LaZnRhGe2 [I-4m2] by PET-OMat-S (machine-learned potential) -> average volume per atom 19 A^3/atom
MnFe₃Co [Imm2] by MEAM (force field) -> average volume per atom 12 A^3/atom
Y3Cu2Au [P4/mmm] by vdW-DF2 -> average volume per atom 23 A^3/atom
Ti₂Sn [P6₃/mmc] by DFT-PBEsol -> average volume per atom 18 A^3/atom; vs experiment: volume 17.81 Å³/atom (diffraction)
Th₂NBiS [I4̄m2] by OFR2 -> average volume per atom 25 A^3/atom
Ir₄MgCd₂Si [Amm2] by DFT-HSE06 -> average volume per atom 15 A^3/atom
SiGe₃O₈ [P4̄] by DFT-r2SCAN -> average volume per atom 16 A^3/atom
Ag2H2F5 [Immm] by DFT-PBEsol -> average volume per atom 13 A^3/atom
La2Pd6Sn [P-3m1] by rev-vdW-DF2 -> average volume per atom 20 A^3/atom
FeCo₃ [I4/mmm] by DFT-PBEsol -> average volume per atom 11 A^3/atom
ScSnTe [P4/nmm] by PET-MAD-S 1.6 (machine-learned potential) -> average volume per atom 25 A^3/atom
Hf₄ZrSSe₉ [Cm] by rev-vdW-DF2 -> average volume per atom 25 A^3/atom
BaSr₂Ag₃O₆ [C2/m] by DFT (LDA) -> average volume per atom 15 A^3/atom
Hg3Se2Te [P31m] by DFT-PBEsol -> average volume per atom 31 A^3/atom
CsK3Sc4Te8 [Imm2] by DFT-r2SCAN -> average volume per atom 34 A^3/atom
Zr₄Ti₄Zn₄Ga₃Si [I222] by DFT-PBEsol -> average volume per atom 16 A^3/atom
Zr₂Zn₂GaAl [P6̄m2] by PET-MAD-S 1.6 (machine-learned potential) -> average volume per atom 17 A^3/atom
BaCa₄Te₅ [C2/m] by DFT-HSE06 -> average volume per atom 35 A^3/atom
HfZrPd₂Ge₄ [P4mm] by SevenNet-0 (machine-learned potential) -> average volume per atom 18 A^3/atom
WReS₂Te₂ [Cm] by rVV10 -> average volume per atom 22 A^3/atom
MgY₂Pd₃ [P4/mmm] by WC -> average volume per atom 19 A^3/atom
GaAlAsSb [Pmm2] by SevenNet-l3i5 (machine-learned potential) -> average volume per atom 27 A^3/atom
AgCuGa₂Te₂Se₂ [C2] by MS-PBEl -> average volume per atom 26 A^3/atom
Sr₆Al₃GaAs₈ [P1] by DFT-HSE06 -> average volume per atom 27 A^3/atom